## monoclinic H4MnO2BrCl (space group Cm)
PBE results
computed band gap: 1.95 eV

## brookite titanium(IV) oxide, ε_biax = -0.5% in the (001) plane
PBEsol results
computed band gap: 2.34 eV
measured: unstrained TiO2 (brookite, Pbca): band gap 3.2 eV

## orthorhombic silver fluoborate (space group Cmcm), using the NaBF4 cell parameters
HSE06 results
computed band gap: 5.30 eV

## nevskite (bismuth monoselenide) (space group P-3m1)
PBEsol+D3 results
computed band gap: 0.00 eV

## hexagonal Au-In compound AuIn3 (space group P63/mmc)
PBEsol results
computed band gap: 0.00 eV

## defect chalcopyrite zinc gallium sulfide, ε_biax = +2% in the (001) plane
SCAN results
computed band gap: 2.71 eV

## ordered GeS0.5Se0.5, two-dimensional structure, isotropic in-plane strain of -1.2%
LDA results
computed band gap: 1.12 eV

## trigonal ordered W0.5Mo0.5SSe (space group P3m1)
HSE06 results
computed band gap: 1.26 eV
measured: W0.5Mo0.5SSe (alloy, P63/mmc): optical gap 1.74 eV (nanostructure, UV-Vis absorbance)

## rhombohedral tantalum molybdenum sulfide (TaMoS4) (space group R3m)
PBE+D3(BJ) results
computed band gap: 0.00 eV

## cubic ordered Ge0.5Sn0.5O2 (space group F-43m)
HSE06 results
computed band gap: 3.68 eV

## tetragonal lead bismuth tantalum oxide (Pb2BiTaO6) (space group P4/mmm)
revTPSS results
computed band gap: 0.00 eV

## monoclinic Au-In-Sn compound AuInSn3 (space group Cc), ε_biax = +0.5% in the (100) plane
r2SCAN results
computed band gap: 0.00 eV

## trigonal ordered InTe0.5Se0.25S0.25 (space group P3m1), ε_biax = +4.5% in the (0001) plane
HSE06@PBE results
computed band gap: 0.00 eV

## Ba2SrHf3O9 (space group P-3m1)
HSE06@PBE results
computed band gap: 5.36 eV

## ordered InTe0.5Se0.5, two-dimensional structure, uniaxially strained in-plane by +1%, normal to a shortest lattice vector
LDA results
computed band gap: 1.07 eV

## trigonal W3NbS7Se (space group P3m1), +2% equibiaxial strain in (0001), other strain components zero
optB88-vdW results
computed band gap: 0.00 eV

## monoclinic ordered CdS0.5Te0.5 (space group Cm)
PBE results
computed band gap: 0.43 eV

## rhombohedral W2CAl (space group R-3m)
r2SCAN results
computed band gap: 0.00 eV

## orthorhombic ordered Zr0.5Ti0.5S2 (space group Pmmn)
HSEsol results
computed band gap: 1.38 eV

## trigonal ScGe2SbSe5 (space group P3m1)
HSEsol results
computed band gap: 0.92 eV

## GeTi3O8 (space group R3m)
r2SCAN results
computed band gap: 3.97 eV

## AlNbO4 (space group P-4m2)
PBE results
computed band gap: 2.20 eV

## InGaN2 (space group P3m1), +2% biaxial strain in the (0001) plane, other dimensions held
HSE06@PBE results
computed band gap: 1.19 eV
measured: In0.5Ga0.5N (alloy, wurtzite, P63mc): band gap 1.75 eV (film, 295 K, optical absorption)

## NiO2 (space group Cmcm), on the lattice of CuO2
r²SCAN+rVV10 results
computed band gap: 0.00 eV